First-principles data

r²SCAN+SOC gives Ge_Si (site 1 of 3) in Nb1 Si6 Ti5 [Immm] (sublattice concentration 1/12) (remark: doubtful: it includes the strain energy of another functional's geometry) a ΔE_sub of 0.20 eV.

rVV10 predicts that a 2D sheet of Hf3 S3 Se5 Ti1 [Pm] (1L) has a theoretical electronic band gap of 0.25 eV.

DFT-PBEsol predicts that Ge_Sb in La1 Sb1 Sn2 [P4/mmm] (sublattice concentration 1/8) has a ΔE_sub of 0.36 eV.

DFT-HSE06 gives the (110) Ag3 Ru1 Sc4 surface [P4/mmm] (6.9 Å thick film) a theoretical electronic band gap of 0.00 eV.

DFT-HSE06 gives Cu substituting for Ga in wurtzite GaP [P63mc] (1 in 18) a theoretical maximum gap around the Fermi energy of 1.849 eV and a theoretical ε(lowest unoccupied) − ε(highest occupied) of 0.000 eV. In the lab, GaP (P63mc) shows a band gap of 2.19 eV (nanostructure, film, 10 K, photoluminescence excitation).

AM05 predicts that Mo_W in C1 Cr2 N3 W2 [P6̄m2] (12.5% Mo substitution) has a DOS within ~0.4 eV of E_F of 0.569 states/eV per atom.

DFT-PBEsol predicts that a neutral Cu vacancy (next to 6 Cu and 6 Si) in Cu3Si2 [R-3m] (35-atom cell) has a DOS within ~0.4 eV of E_F of 0.309 states/eV per atom.

GW (G0W0@r²SCAN) gives lithium orthothiophosphate (Li₃PS₄) [Pmn2₁] a theoretical maximum gap around the Fermi energy of 4.910 eV and a theoretical ε(lowest unoccupied) − ε(highest occupied) of 4.910 eV.

WC gives Zn_Sn (site 1 of 2) in Ag5 Au4 In1 Sn2 [P3m1] (sublattice concentration 1/8) (remark: doubtful: it includes the strain energy of another functional's geometry) a ΔE_sub of -0.54 eV.

DFT-r2SCAN predicts that In_Ga× (site 2 of 3) in As4 Ga3 In3 Sb2 [Pm] (vs. pure elements, 24 atoms/cell) has a defect formation enthalpy ΔH_f of 0.04 eV.

rev-vdW-DF2 gives the (110) Mo1 Nb2 Zn1 surface [P4/mmm] (9.2 Å thick film) a work function φ of 4.98 eV.

DFT-HSE06 predicts that the (111) surface of Cs2ThCl6 [Fm-3m] (6.2 Å film) has a surface formation energy of 0.04 J/m^2.

vdW-DF2 predicts that the (110) Au2 Nb3 surface [I4/mmm] (7.2 Å thick film) (remark: doubtful: it includes the strain energy of another functional's geometry) has a surface formation energy of 1.26 J/m^2.

DFT-PBEsol predicts that the (010) Cl6 Rb1 V1 surface [C2/m] (6.9 Å thick film) has an E_vac − E_CBM of 6.20 eV.

DFT-r2SCAN gives the (100) In2 S1 Se1 surface [P2/m] (13.9 Å thick film) a work function φ of 5.50 eV.

HSE06+D3 predicts that a sheet of InAlS3 [Cmc21] (2 layers) has an E_vac − E_CBM of 4.29 eV.

GAM gives B_Ga (next to 4 Sb) in Ga3 In1 P2 Sb2 [P4̄m2] (sublattice concentration 1/12) a ΔE_sub of 1.81 eV.

DFT-HSE06 predicts that Zr_Ta in Mg1 Ni2 Ta1 [P4/mmm] (sublattice concentration 1/8) (remark: doubtful: it includes the strain energy of another functional's geometry) has a ΔE_sub of -0.36 eV.

r²SCAN+rVV10 gives V_Zn× in C1 Mn2 Zn1 [P6₃/mmc] (vs. pure elements, 32 atoms/cell) a defect formation enthalpy ΔH_f of 1.96 eV.

r²SCAN+D4 gives Ag1 Cu2 Mg1 [I4̄m2] a theoretical electronic band gap of 0.00 eV.

PET-OMAD-S (machine-learned potential) gives Al2 Ga1 In5 N2 P6 [Cm] a bulk elastic modulus of 81 GPa.

WC gives a neutral Si interstitial in SnSi3 [P3m1] (48-atom cell, Si-rich) (remark: doubtful: it includes the strain energy of another functional's geometry) a defect formation enthalpy ΔH_f of 1.72 eV.

DFT (LDA) predicts that a (311)-oriented surface of tantalum metal (Ta) [Im3̄m] (5.4 Å thick film) has a DOS within ~0.2 eV of E_F of 1.483 states/eV per atom.

DFT-PBEsol gives Cr1 Pt7 [P1̄] an a-axis length of 3.869 angstrom, a b lattice parameter of 4.763 angstrom, a cell length c of 7.283 angstrom, a ρ_calc of 20.06 g/cc, a nearest-neighbor distance averaged over all atoms of 2.703 angstrom and an average nearest-neighbor distance around Cr (CN = 12) of 2.720 angstrom.

DFT-PBEsol predicts that the (001) Al1 Cr4 Te8 surface [F4̄3m] (5.5 Å thick film) has a surface formation energy of 0.32 J/m^2.

DFT-PBEsol predicts that Mo_Hf× in Hf1 Mo1 N2 [P6̄m2] (32-atom supercell) has a DOS within ~0.4 eV of E_F of 0.483 states/eV per atom.

PET-OMat-S (machine-learned potential) predicts that scandium monogermanide (ScGe) [P2₁/m] has a bulk elastic modulus of 89 GPa.

DFT-HSE06 gives Cᵢ× in Cd2 Ge2 Sr1 [I4/mmm] (25-atom supercell) a DOS within ~0.4 eV of E_F of 0.280 states/eV per atom.

SCAN gives a 2D sheet of Ag1 Ga1 P2 Se6 [P3̄1c] (1L) a theoretical direct gap E_g,dir of 1.435 eV. Experimentally, bulk Ag1 Ga1 P2 Se6 (α, orthorhombic, Pbca) has a band gap of 2.6 eV.

DFT (LDA) predicts that θ-CuGa₂ has a volume of 14.7 Å3/atom. In experiments on it, the volume is 15.59 Å³/atom (diffraction).

DFT-r2SCAN predicts that the (001) surface of MnGaGe [I4/mmm] (23.0 Å film) has a net magnetic moment μ of 1.08 Bohr magnetons per atom.

r²SCAN+D3(BJ) predicts that In substituting for Si (site 5 of 5) in CaSi2O5 [P-1] (1 in 8) has a net spin magnetic moment per cell of 1 μB and a highest spin magnetic moment among all atomic sites of 0.522 μB.